Formula & Space group & System & Method & Remark & Volume [Å³ per atom] & expt. \\
\hline
molybdenum diphosphide & Cmc21 & at 9 GPa & r2SCAN & - & 14.1 & - \\
Sr6SnO8 & Fm-3m & - & PBEsol & - & 17.2 & - \\
nickel germanide & P213 & +1% uniaxial strain along [111] & PET-MAD-S 1.6 (machine-learned potential) & - & 12.9 & unstrained NiGe (Pnma): volume = 13.40 Å³/atom (diffraction) \\
HfZr2VN4 & Cm & -1.5% uniaxial strain along [100] & PET-OMat-S (machine-learned potential) & - & 11.2 & - \\
Pd2Al & C2/m & - & r2SCAN & - & 14.4 & - \\
LaHgPb & P63mc & - & HSE06 & - & 29.0 & - \\
ErSeI & Pmmn & -0.5% biaxial strain in the (001) plane & rVV10 & not the ground state & 34.5 & - \\
Cu3Au-type ScIr3 & - & - & rSCAN & - & 15.1 & - \\
Mo3Pt2NiSi3 & P3m1 & - & PET-OMat-S (machine-learned potential) & - & 16.5 & - \\
HfAuZn4 & P6/mmm & - & r2SCAN & - & 15.7 & - \\
Ca3V2O8 & C2/m & - & PET-OMat-S (machine-learned potential) & - & 13.7 & - \\
Mo2Si & P-31m & +1.5% biaxial strain in the (0001) plane & r2SCAN & - & 17.8 & - \\
C14H4Cl6N4 & P-1 & - & optPBE-vdW & - & 14.1 & - \\
TaNb2C3 & Immm & at 3 GPa & PET-OMat-S (machine-learned potential) & - & 11.3 & - \\
ZnSnCl6 & P312 & - & MACE-MPA-0 (machine-learned potential) & - & 23.9 & - \\
NiPt5Zn4 & P4/mmm & - & HSE06 & doubtful & 14.1 & - \\
ordered In0.375Ga0.625P0.625As0.375 & Pmm2 & - & PBEsol & - & 22.9 & - \\
Ge2H12B2N2 & P21/c & - & rVV10 & - & 9.6 & - \\
AgPSe2 & R-3m & - & PBEsol & - & 19.3 & - \\
C13H11Br2N2Sb & Cm & - & r2SCAN & - & 13.0 & volume = 12.23 Å³/atom (120 K, diffraction) \\
LaCoRhPt3 & Imma & - & r²SCAN+rVV10 & not the ground state & 17.6 & - \\
W3Pb & Pm-3n & +1% biaxial strain in the (111) plane & EAM (force field) & - & 19.1 & - \\
NiAg8In5 & Amm2 & at 5 GPa & PBEsol & - & 17.2 & - \\
ordered Zr0.5Ti0.5S2 & P2/m & +3% biaxial strain in the (100) plane & HSE06+D3 & - & 22.3 & - \\
PdPt5 & C2/m & - & SG4 & - & 14.9 & - \\
RbAlS2 & Ama2 & - & PET-OMat-S+D3(BJ) (machine-learned potential) & - & 30.5 & - \\
tetrataenite (NiFe) & - & - & PET-OMat-S (machine-learned potential) & not the ground state & 11.2 & volume = 11.49 Å³/atom (diffraction) \\
HfSi5N8 & I-4 & +1% biaxial strain in the (001) plane & HSE06 & - & 10.4 & - \\
TiV3S2Se4Te2 & P3m1 & - & rev-vdW-DF2 & - & 20.5 & - \\
CePtSi & I41md & at 4.5 GPa & OFR2 & - & 19.7 & - \\
AgCo2GaTe4 & I-42m & - & PBEsol & not the ground state; doubtful & 25.4 & - \\
C8H7SbO2 & P21 & - & HSE06+D3 & - & 12.3 & - \\